Calculated properties

At the LDA level, Li on the Au site in monoclinic AuCu2Ni [P2/m] (25% Li) shows a lattice constant a of 4.378 Å, a lattice constant b of 2.590 Å, a lattice constant c of 8.511 Å, a mean distance from the doped site to its 12 nearest neighbours of 2.536 Å and a change in volume per atom of -3.165 %.
At the PBE level, chalcopyrite copper gallium diselenide shows a lattice constant a of 5.678 Å and a lattice constant c of 11.27 Å. Measurements on it find a = 5.618 Å.